{"compound": "orthorhombic Na₂ZnGeO₄", "space_group": "C222₁, #20", "expt.": "Na2ZnGeO4 (Pc): volume 13.26 Å³/atom (diffraction)", "method": "MACE-MPA-0+D3(BJ) (machine-learned potential)", "volume [Å³/atom]": 13.6}
{"compound": "Ge5Si", "space_group": "Imm2", "system": "+1% biaxial strain in the (001) plane", "method": "DFT (PBEsol)", "volume [Å³/atom]": 22.7}
{"compound": "orthorhombic PbSnSTe", "space_group": "Pmm2, #25", "system": "-1% biaxial strain in the (001) plane", "method": "SevenNet-l3i5 (machine-learned potential)", "volume [Å³/atom]": 31.4}
{"compound": "HfZrMo2O8", "space_group": "C222", "method": "MACE-MPA-0 (machine-learned potential)", "volume [Å³/atom]": 14.2}
{"compound": "trigonal TaWS₃Se", "space_group": "P3m1, #156", "system": "+0.5% biaxial strain in the (0001) plane", "method": "PBE+D3(BJ)", "volume [Å³/atom]": 18.8}
{"compound": "fluorite-type Al2Cu", "space_group": "Fm-3m", "system": "-3% biaxial strain in the (001) plane", "expt.": "unstrained Al2Cu (I4/mcm): volume 14.96 Å³/atom (diffraction)", "method": "DFT (PBEsol)", "volume [Å³/atom]": 15.1}
{"compound": "orthorhombic CoCuSi₂", "space_group": "Pmn2₁, #31", "method": "DFT (PBEsol)", "volume [Å³/atom]": 12.2}
{"compound": "RuCoNi2Si8", "space_group": "Cmmm", "method": "r2SCAN meta-GGA", "volume [Å³/atom]": 13.3}
{"compound": "thiospinel CuTi2S4", "space_group": "Fd-3m", "expt.": "volume 17.89 Å³/atom (293 K, diffraction)", "method": "DFT (PBE)", "volume [Å³/atom]": 18.0}
{"compound": "tetragonal Hf₂SnSiO₈", "space_group": "I4̄m2, #119", "system": "-1.5% biaxial strain in the (110) plane", "method": "r2SCAN meta-GGA", "volume [Å³/atom]": 11.7}
{"compound": "rhombohedral Cd₃Mn₂Te₅", "space_group": "R3̄m, #166", "system": "+1.5% uniaxial strain along [11-20]", "method": "DFT (PBEsol)", "remark": "not the ground state", "volume [Å³/atom]": 25.4}
{"compound": "orthorhombic Re₃Co₅", "space_group": "Pmm2, #25", "system": "+2.4% biaxial strain in the (010) plane", "method": "PET-OMat-S (machine-learned potential)", "volume [Å³/atom]": 12.9}
{"compound": "tetragonal VMnAs", "space_group": "P4/nmm, #129", "system": "+2.25% biaxial strain in the (100) plane", "expt.": "unstrained VMnAs (P4/nmm): volume 14.97 Å³/atom (diffraction)", "method": "PET-OMat-S (machine-learned potential)", "volume [Å³/atom]": 14.5}
{"compound": "AlBN2", "space_group": "Amm2", "system": "at 4 GPa", "method": "vdW-DF-cx", "volume [Å³/atom]": 9.5}
{"compound": "CrNbO4", "space_group": "Cmmm", "method": "MACE-MPA-0 (machine-learned potential)", "volume [Å³/atom]": 11.3}
{"compound": "AlB7N8", "space_group": "Amm2", "method": "GFN1-xTB (tight binding)", "remark": "doubtful: it relaxed to a cell whose proportions differ from the given one's by over 8%", "volume [Å³/atom]": 10.7}
{"compound": "rhombohedral HgPI", "space_group": "R3m, #160", "method": "PBE+D3(BJ)", "volume [Å³/atom]": 30.6}
{"compound": "monoclinic In₂Ga₈As₅Sb₅", "space_group": "Cm, #8", "system": "+2% biaxial strain in the (001) plane", "method": "PET-OMat-S (machine-learned potential)", "volume [Å³/atom]": 28.8}
{"compound": "orthorhombic GeTaCSn", "space_group": "Pmm2, #25", "method": "AM05", "volume [Å³/atom]": 19.3}
{"compound": "EuNi2Ge2", "space_group": "I4/mmm", "system": "-1% uniaxial strain along [110]", "method": "SevenNet-l3i5 (machine-learned potential)", "volume [Å³/atom]": 17.2}
{"compound": "rhombohedral SnGe₄S₂Se₃", "space_group": "R3m, #160", "system": "+2% biaxial strain in the (10-10) plane", "method": "DFT-LDA", "volume [Å³/atom]": 21.7}
{"compound": "orthorhombic Ti₃MoN₂", "space_group": "Imm2, #44", "system": "-1% biaxial strain in the (100) plane", "method": "DFT (PBEsol)", "volume [Å³/atom]": 12.0}
{"compound": "B20 cobalt monogermanide", "system": "at 8 GPa", "method": "WC", "volume [Å³/atom]": 11.6}
{"compound": "monoclinic Ta₂PbS₆", "space_group": "C2/m, #12", "method": "rev-vdW-DF2", "volume [Å³/atom]": 20.6}
{"compound": "tetragonal BaNiS₂", "space_group": "P4/nmm, #129", "system": "+2% uniaxial strain along [001]", "expt.": "unstrained BaNiS2 (P4/nmm): volume 21.82 Å³/atom (diffraction)", "method": "WC", "volume [Å³/atom]": 21.1}
{"compound": "orthorhombic zirconium(IV) oxide (ZrO₂)", "space_group": "Pbcn, #60", "expt.": "ZrO2 (P21/c): volume 11.73 Å³/atom (298 K, diffraction)", "method": "MACE-MPA-0 (machine-learned potential)", "volume [Å³/atom]": 13.3}
{"compound": "orthorhombic Ba₂BiTaO₆", "space_group": "Amm2, #38", "method": "DFT (PBE)", "volume [Å³/atom]": 17.6}
{"compound": "orthorhombic NbW₂MoSe₈", "space_group": "Pmm2, #25", "system": "-1.2% uniaxial strain along [001]", "method": "GFN1-xTB (tight binding)", "volume [Å³/atom]": 18.5}
{"compound": "cubic strontium hafnium oxide", "method": "DFT (PBEsol)", "volume [Å³/atom]": 13.7}
{"compound": "tetragonal InGaN₂", "space_group": "P4̄m2, #115", "method": "LAK", "volume [Å³/atom]": 13.9}
{"compound": "double perovskite Ba₂CoMoO₆", "expt.": "volume 13.22 Å³/atom (diffraction)", "method": "DFT (PBE)", "volume [Å³/atom]": 13.4}
{"compound": "w-boron nitride", "space_group": "P6₃mc, #186", "expt.": "BN (F-43m): volume 5.91 Å³/atom (diffraction)", "method": "r2SCAN meta-GGA", "volume [Å³/atom]": 5.9}